{"compound": "BNNiP", "space_group": "P-6m2, #187", "method": "rev-vdW-DF2", "density ρ [g/cm^3]": 3.472, "avg. NN distance rNN [angstrom]": 1.818, "a [angstrom]": 3.148, "unit-cell parameter c [angstrom]": 6.378, "avg. NN distance at the Ni site (3 neighbors) [angstrom]": 1.818}
{"compound": "hafnium titanate", "space_group": "I4_1/a, #88", "method": "DFT (PBEsol)", "density ρ [g/cm^3]": 7.650, "avg. NN distance rNN [angstrom]": 1.892, "a [angstrom]": 4.933, "unit-cell parameter c [angstrom]": 10.36, "avg. NN distance at the Ti site (4 neighbors) [angstrom]": 1.845, "experimental value": "HfTiO4 (Pbcn): density 7.21 g/cm³"}
{"compound": "cubic barium fluoride", "system": "-1% biaxial strain parallel to (110)", "method": "DFT (PBE)", "density ρ [g/cm^3]": 4.749, "avg. NN distance rNN [angstrom]": 2.700, "smallest first-neighbour distance of fluorine [angstrom]": 2.700, "maximum first-shell F–neighbour separation r_max [angstrom]": 2.721, "out-of-plane strain ε⊥ for the (110) orientation [%]": 0.896, "experimental value": "BaF2 (Fm-3m): density 4.89 g/cm³ (undoped)"}
{"compound": "AlIn2N3", "space_group": "P3m1, #156", "method": "DFT (PBEsol)", "density ρ [g/cm^3]": 5.993, "avg. NN distance rNN [angstrom]": 2.019, "a [angstrom]": 3.378, "unit-cell parameter c [angstrom]": 8.375, "avg. NN distance at the N site (4 neighbors) [angstrom]": 2.080}
{"compound": "Mn3Co2RuGe6", "space_group": "Cmmm", "method": "DFT (PBEsol)", "density ρ [g/cm^3]": 7.842, "avg. NN distance rNN [angstrom]": 2.441, "a [angstrom]": 4.974, "lattice constant b [angstrom]": 8.876, "unit-cell parameter c [angstrom]": 7.861, "avg. NN distance at the Ru site (10 neighbors) [angstrom]": 2.505}
{"compound": "anatase titanium dioxide", "method": "DFT (PBEsol)", "density ρ [g/cm^3]": 3.884, "avg. NN distance rNN [angstrom]": 1.932, "a [angstrom]": 3.779, "unit-cell parameter c [angstrom]": 9.563, "avg. NN distance at the Ti site (6 neighbors) [angstrom]": 1.950, "experimental value": "density 3.9 g/cm³ (anatase, specific gravity), a = 3.771, c = 9.43 Å (diffraction)"}
{"compound": "B2 ruthenium monosilicide", "method": "DFT (PBE)", "density ρ [g/cm^3]": 8.471, "avg. NN distance rNN [angstrom]": 2.543, "a [angstrom]": 2.936, "avg. NN distance at the Ru site (8 neighbors) [angstrom]": 2.543, "experimental value": "density 8.5 g/cm³ (β, B2), a = 2.913 Å (powder)"}
{"compound": "Pb2Pt", "space_group": "P31m, #157", "method": "DFT (PBE)", "remark": "doubtful", "density ρ [g/cm^3]": 12.76}
{"compound": "CdCoF4", "space_group": "Cmmm", "method": "DFT (PBEsol)", "density ρ [g/cm^3]": 5.146, "avg. NN distance rNN [angstrom]": 2.051, "a [angstrom]": 6.926, "lattice constant b [angstrom]": 6.947, "unit-cell parameter c [angstrom]": 3.318, "avg. NN distance at the Co site (6 neighbors) [angstrom]": 2.042}
{"compound": "Ge2SSe", "space_group": "P21/c", "method": "rev-vdW-DF2", "density ρ [g/cm^3]": 4.785, "avg. NN distance rNN [angstrom]": 2.490, "a [angstrom]": 5.761, "lattice constant b [angstrom]": 10.83, "unit-cell parameter c [angstrom]": 5.750, "conventional unit-cell parameter β [°]": 97.48}
{"compound": "MoNNb", "space_group": "P3m1, #156", "method": "DFT (PBEsol)", "density ρ [g/cm^3]": 8.808, "avg. NN distance rNN [angstrom]": 2.111, "a [angstrom]": 3.082, "unit-cell parameter c [angstrom]": 4.649, "avg. NN distance at the Mo site (3 neighbors) [angstrom]": 2.096}
{"compound": "Cu", "space_group": "Fm-3m", "method": "DFT (PBEsol)", "density ρ [g/cm^3]": 9.289, "avg. NN distance rNN [angstrom]": 2.523, "a [angstrom]": 3.568, "avg. NN distance at the Cu site (12 neighbors) [angstrom]": 2.523, "experimental value": "density 8.96 g/cm³ (fc cubic, 293 K), a = 3.61 Å (cubic)"}
{"compound": "Hg2O6SbSc", "space_group": "Fm-3m, #225", "method": "DFT (PBE)", "density ρ [g/cm^3]": 8.292, "avg. NN distance rNN [angstrom]": 2.166, "a [angstrom]": 8.102, "avg. NN distance at the Hg site (12 neighbors) [angstrom]": 2.865}
{"compound": "Pt7Si4", "space_group": "P-6m2", "method": "DFT (PBE)", "density ρ [g/cm^3]": 14.02, "avg. NN distance rNN [angstrom]": 2.453, "a [angstrom]": 3.975, "unit-cell parameter c [angstrom]": 12.79, "avg. 1NN shell distance (Pt site) [angstrom]": 2.840}
{"compound": "IrPd2Ti", "space_group": "Fm-3m, #225", "method": "DFT (PBEsol)", "density ρ [g/cm^3]": 12.75, "avg. NN distance rNN [angstrom]": 2.675, "a [angstrom]": 6.179, "avg. NN distance at the Ir site (8 neighbors) [angstrom]": 2.675}
{"compound": "fluorite IrO2", "space_group": "Fm-3m", "method": "DFT (PBE)", "density ρ [g/cm^3]": 12.20, "avg. NN distance rNN [angstrom]": 2.148, "a [angstrom]": 4.961, "avg. NN distance at the Ir site (8 neighbors) [angstrom]": 2.148, "experimental value": "IrO2 (tetragonal, P42/mnm): density 11.7 g/cm³ (298 K)"}
{"compound": "TaW", "space_group": "Cmmm", "method": "DFT (PBE)", "density ρ [g/cm^3]": 17.79, "avg. NN distance rNN [angstrom]": 2.792, "a [angstrom]": 3.241, "lattice constant b [angstrom]": 4.621, "unit-cell parameter c [angstrom]": 4.547, "avg. NN distance at the W site (8 neighbors) [angstrom]": 2.807}
{"compound": "Si2Al3", "space_group": "Immm", "method": "DFT (PBEsol)", "density ρ [g/cm^3]": 2.990, "avg. NN distance rNN [angstrom]": 2.637, "a [angstrom]": 2.834, "lattice constant b [angstrom]": 3.990, "avg. NN distance at the Si site (12 neighbors) [angstrom]": 2.766}
{"compound": "C15 TaV2", "space_group": "Fd-3m", "system": "-4.5% biaxial strain in the (001) plane", "method": "DFT (PBEsol)", "density ρ [g/cm^3]": 11.18, "avg. NN distance rNN [angstrom]": 2.525, "smallest first-neighbour distance of tantalum [angstrom]": 2.817, "maximum first-shell Ta–neighbour separation r_max [angstrom]": 3.025, "out-of-plane strain ε⊥ for the (001) orientation [%]": 5.260}
{"compound": "MnCdTe2", "space_group": "R3m", "method": "DFT (PBEsol)", "remark": "not the ground state", "density ρ [g/cm^3]": 5.438, "avg. NN distance rNN [angstrom]": 2.723, "a [angstrom]": 4.522, "unit-cell parameter c [angstrom]": 21.86, "avg. NN distance at the Cd site (4 neighbors) [angstrom]": 2.805}
{"compound": "Ga2NSb", "space_group": "P3m1, #156", "system": "at p = 5 GPa", "method": "DFT (PBEsol)", "density ρ [g/cm^3]": 6.665, "avg. NN distance rNN [angstrom]": 2.120, "avg. NN distance at the Sb site (4 neighbors) [angstrom]": 2.994}
{"compound": "Pb3SSe5Zn3", "space_group": "P3m1, #156", "method": "DFT (PBEsol)", "density ρ [g/cm^3]": 6.139, "avg. NN distance rNN [angstrom]": 2.593, "a [angstrom]": 4.035, "unit-cell parameter c [angstrom]": 23.88, "avg. NN distance at the Pb site (4 neighbors) [angstrom]": 2.922}
{"compound": "L10 FeNi", "method": "DFT (PBEsol)", "density ρ [g/cm^3]": 8.816, "avg. NN distance rNN [angstrom]": 2.474, "a [angstrom]": 2.474, "unit-cell parameter c [angstrom]": 3.526, "avg. NN distance at the Ni site (12 neighbors) [angstrom]": 2.480, "experimental value": "a = 2.533, c = 3.582 Å (diffraction); FeNi (tetrataenite, P4/mmm): density 8.275 g/cm³ (calculated from cell)"}
{"compound": "O5TiW", "space_group": "Pmn2_1, #31", "method": "DFT (PBE)", "density ρ [g/cm^3]": 5.458, "avg. NN distance rNN [angstrom]": 1.817, "a [angstrom]": 3.814, "lattice constant b [angstrom]": 3.918, "unit-cell parameter c [angstrom]": 12.69, "avg. NN distance at the Ti site (5 neighbors) [angstrom]": 1.981}